[LDA] Ni8RuFe3 (C2/m): net magnetic moment = 1.05 μB per atom
[PBEsol+DMFT] GaPtTi4 (I422): largest lasting moment of a d shell in the paramagnet = 0.233 μB, largest instantaneous moment of a d shell = 1.659 μB, mass enhancement of the quasiparticles = 1.230
[HISS] C7H3IN4 (P21): calculated smallest direct gap = 3.937 eV, hole mass (harmonic mean over directions) = 1.630 m_e
[HISS+SOC] InPt2Ca2 (Immm): calculated band gap = 0.00 eV
[r2SCAN] Cu2CaGeS4 (I-42m): volume = 20.4 Å³ per atom
[r2SCAN+SOC] Ti5Ru6W (Cmmm): formation energy = -0.66 eV per atom
[EAM (force field)] Cu7Ni5 (Cmmm): lowest optical phonon at the zone centre (negative if imaginary) = 87.21 cm⁻¹
[r2SCAN] La5Ag4Cd (P4/mmm): formation energy = -0.30 eV per atom
[r2SCAN] Ta2Ni2AlIn (P-4m2): calculated smallest direct gap = 0.332 eV
[r2SCAN] Cu3PS4 (I-42m): volume = 17.1 Å³ per atom [observed: Cu3PS4 (Pmn21): volume = 17.52 Å³/atom (diffraction)]
[PBEsol] Mo5Al (Cmmm), biaxial ε∥ = +0.75%, (010) plane: density of states within about 0.2 eV of the Fermi level = 0.817 states/eV per atom, energy relative to the unstrained cell = 1.652 meV/atom, mean in-plane stress, positive in tension = 2.440 GPa
[LDA] Ga4PtIrSr2 (Amm2) (remark: doubtful: it includes the strain energy of another functional's geometry): formation energy = -0.67 eV per atom
[DSH] 3R β-CuCNS, +1.6% uniaxial strain parallel to [11-20]: calculated smallest direct gap = 4.802 eV [observed: CuCNS (rhombohedral beta-CuCNS, R3m): smallest direct gap = 3.84 eV (film, UV-vis absorption)]
[r2SCAN+SOC] PbTi5 (Cmmm): formation energy = -0.09 eV per atom
[r2SCAN+D3(BJ)] C4H4I2 (P-1) (remark: doubtful): hole mass (harmonic mean over directions) = 2.806 m_e
[HSE06] SnSrBaS4 (P21/m): calculated band gap = 3.41 eV